Simulation summary

- B5GaN5P (P3m1): r2SCAN+rVV10 N(E) within ~0.4 eV of E_F 0.021 states/eV per atom
- Al2AsSb (P-4m2), Se_As center, sublattice concentration 1/8: PET-MAD-S 1.6 (machine-learned potential) substitution energy E_sub -0.33 eV
- Ge7Si5 (P1), neutral v_Si center (next to 4 Ge), 36-atom host supercell, Ge-rich regime: DFT-PBEsol defect formation energy 2.64 eV
- C4SiSn3 (P-43m), neutral H_i center, 32-atom supercell, elemental reference states: DFT-PBEsol defect formation energy 2.07 eV
- AsIn2N (P3m1), (11-20) face, film thickness 5.8 Å: PBE+D3(BJ) ionization energy 4.92 eV
- dhcp aluminum, (0001) face, film thickness 4.7 Å: DFT (LDA) computed E_g 0.00 eV; vs observed: bulk Al (phase not stated): band gap = 0 eV (a metal, no gap)
- GaSeTeTl (P-3m1), two-dimensional (2D) nanosheet, 2-layer slab: r2SCAN+rVV10 N(E) within ~0.2 eV of E_F 0.077 states/eV per atom
- GeSi2Sn3 (I-4m2): PET-OMAD-S (machine-learned potential) elastic stiffness coefficient c44 32.64 GPa, maximum zone-centre phonon frequency ω_max of the modelled cell 342.7 cm-1, ΔH_mix relative to SnGe (I-4m2) and SnSi (I-4m2) 9.719 meV per atom, ν_VRH 0.303, estimated Vickers hardness (empirical correlation) 3.826 GPa, longitudinal sound velocity v_l (polycrystalline) 4.263 km s⁻¹
- As2CuNiSr (I-4m2): PET-OMat-S (machine-learned potential) V/N 18.3 A^3/atom
- Al2Ga3P5 (Cm): PBE+D3(BJ) harmonic mean of the directional hole effective masses 0.265 m₀
- D03 Fe3Ga, (110) face, film thickness 8.0 Å: SevenNet-0 (machine-learned potential) surface energy σ 1.48 J/m2
- L12 Co3Ta (Pm-3m), (111) face, film thickness 6.2 Å: DFT-PBEsol nearest-neighbor distance averaged over all atoms 2.487 angstrom, slab thickness between the outermost nuclei 4.056 angstrom, minimum nearest-neighbour distance 2.484 angstrom
- BiVS2Se2 (Pm): SCAN (remark: doubtful) N(E) within ~0.2 eV of E_F 0.146 states/eV per atom
- Cd2O6SnTi (R3), neutral v_Ti center, 40-atom supercell: DFT (r2SCAN) mean radial displacement of the defect's first coordination shell (positive outward) 0.249 angstrom, maximum displacement of a host atom from its unrelaxed position 0.296 angstrom
- zinc metasilicate (P-1), neutral v_O center (site 2 of 3), 30-atom supercell: HSE06@PBE computed width of the largest electronic gap close to E_F 4.548 eV, computed E_gap (HOMO-LUMO) 4.548 eV
- Sb2Te3 (R-3m), neutral Sb vacancy, 35-atom cell, Sb-rich: PBE+D3(BJ) defect formation energy 1.58 eV
- lanthanum copper oxytelluride (P4/nmm): DFT-PBE cell length a 4.189 angstrom, c-axis length 9.430 angstrom; vs observed: a = 4.181, c = 9.344 Å
- Nb2W2Te3Se5, sheet: DFT-PBEsol (remark: doubtful) electron affinity (EA) 5.23 eV
- CaZnBiF (P4/nmm): DFT (r2SCAN) ΔE_f -1.77 eV/atom
- WMoGe2Si2 (P4mm), Mn substituting for W, 1 in 4: AM05 N(E) within ~0.4 eV of E_F 0.232 states/eV per atom, DOS spin polarization near E_F 5.94 %, total magnetic moment per cell 0.749 μ_B, largest local spin magnetic moment μ_spin 0.838 μ_B
- AgF2Li (I-42d), Zn_Li center, sublattice concentration 1/8: DFT-PBE cell length a 5.209 angstrom, c-axis length 8.394 angstrom, mean dopant–neighbour distance over the 4 closest atoms 1.955 angstrom, change in cell volume per atom 2.956 %
- GeO4Si (P21/c): HSEsol computed E_g^dir 4.642 eV
- CGe7 (P3m1), (11-20) face, film thickness 7.6 Å: PET-OMat-S (machine-learned potential) surface energy σ 0.50 J/m2
- Ag2CuSn (Pmn21): SevenNet-0 (machine-learned potential) (remark: without LO-TO splitting) highest phonon wavenumber at q = 0 (without LO–TO splitting) 160 cm-1